Calculated properties

LAK run on MnSn2 in I4/mcm finished: electronic DOS in a window of about ±0.2 eV centered on the Fermi energy = 0.560 states/eV per atom, spin polarisation in the vicinity of the Fermi level = -32.89 %, largest atomic spin magnetic moment = 3.729 μB [observed: ordered moment 2.33 μB (for Mn, neutron diffraction)]
r2SCAN meta-GGA run on CsK2InBr4 in I4/mmm, at 4 GPa finished: average volume per atom = 33.6 Å³/atom
MACE-MPA-0 (machine-learned potential) run on V7Ag in I4/mmm finished: lowest zone-center optical phonon frequency (negative if imaginary) = 105.9 1/cm
DD-r2SCANH run on antiferrodistortive SrTiO3, at p = 3 GPa finished: theoretical band-gap energy = 3.67 eV [observed: SrTiO3 (perovskite, I4/mcm) at ambient pressure: band gap 3.22 eV (single crystal, 8 K, photoluminescence)]
r2SCAN meta-GGA run on PuPd3C in Pm-3m finished: electronic DOS in a window of about ±0.2 eV centered on the Fermi energy = 1.458 states/eV per atom, spin polarisation in the vicinity of the Fermi level = 55.32 %, largest atomic spin magnetic moment = 5.130 μB
r2SCAN meta-GGA run on Gd3Se2F4 in I4/mmm finished: lowest zone-center optical phonon frequency (negative if imaginary) = 19.76 1/cm
HSE06 hybrid DFT run on Cs2KRbMg2Cd2Sb4 in Fmm2 finished: theoretical minimum direct band gap = 0.897 eV, harmonic mean of the directional hole effective masses = 0.401 m_0
mBEEF run on YSi2 in P6/mmm, +2% uniaxial strain along [0001], other dimensions held finished: electronic DOS in a window of about ±0.2 eV centered on the Fermi energy = 0.533 states/eV per atom, Fermi-surface average of vF = 7.207 10⁵ m/s, strain-induced change in total energy = 2.865 meV/atom, axial stress under uniaxial loading (tensile positive) = 2.643 GPa
DFT (PBEsol) run on ScHI2 in R3m (remark: doubtful: it includes the strain energy of another functional's geometry) finished: E_f = -1.45 eV atom⁻¹
DFT (PBEsol) run on Fe2Ni9Pb in P4/mmm, using the Fe2Ni9Ge cell parameters finished: polycrystalline shear wave velocity = 3.127 km s⁻¹, ΘD (elastic) = 473.0 K
HSEsol run on TiNb4 in C2/m finished: electronic DOS in a window of about ±0.2 eV centered on the Fermi energy = 1.014 states/eV per atom
PET-OMat-S (machine-learned potential) run on Ba2Li6In in P-3m1 finished: elastic tensor component C44 = 4.45 GPa, νH = 0.346, longitudinal acoustic velocity (polycrystalline average) = 2.845 km s⁻¹, polycrystalline shear wave velocity = 1.381 km s⁻¹, ΘD (elastic) = 150.8 K
DFT (PBEsol) run on Au4Sn2BiSb in Fmmm finished: theoretical band-gap energy = 0.00 eV
PET-MAD-S 1.6 (machine-learned potential) run on TiNb4C4 in I4/m, ε_[110] = -1%, uniaxial finished: average volume per atom = 12.2 Å³/atom
HSE06 hybrid DFT run on LiAcFeH6 in P3m1, ε_[0001] = -1.5%, uniaxial finished: theoretical minimum direct band gap = 2.813 eV, strain-induced change in total energy = 0.763 meV/atom, axial stress under uniaxial loading (tensile positive) = -1.482 GPa
B3LYP run on C12H6S6 in C2/c finished: theoretical minimum direct band gap = 2.118 eV